DFT results

PBE gives Te substituting for S in pyrite-type PdS₂ (1 in 16) a lattice constant a of 6.011 Å, an average distance from the dopant site to its nearest neighbor of 2.413 Å and an atomic volume change ΔΩ/Ω0 of 2.859 %.

MACE-MPA-0 (machine-learned potential) gives MgSc2Ga2 in P4/mbm a ΔHf of -0.53 eV/atom.

PBEsol predicts that C substituting for As (site 1 of 2) in Ga2PAs in R3m (1 in 8) has an energy of substitution of 2.38 eV.

PBEsol+D3(BJ) predicts that a neutral Mg antisite on the Cd site in ZnCdMg₂O₄ in P4mm, no. 99 (32-atom cell, from the pure elements) (remark: doubtful: it includes the strain energy of another functional's geometry) has a formation enthalpy of -3.58 eV.

LDA gives a two-dimensional (2D) nanosheet of graphite (C) in P6₃/mmc, no. 194 (3 layers) an energy of cleavage of 0.19 J/m^2.

LDA predicts that the (110) surface plane of Co₂RhAl in Pmmm, no. 47 (6.3 Å film) (remark: doubtful: it includes the strain energy of another functional's geometry) has an E_surf of 2.30 J/m^2.

HSE06@PBE predicts that a two-dimensional (2D) nanosheet of orthorhombic GeS in Pnma, no. 62 (1 layer) has a calculated band gap of 2.46 eV. Measurements on GeS (Pnma) find a band gap of 1.6 eV (nanostructure, 60 layers, absorption edge).

PBE gives HfGe₂Si₃N₈ in Pm, no. 6 (remark: doubtful: it includes the strain energy of another functional's geometry) a ΔHf of -0.67 eV/atom.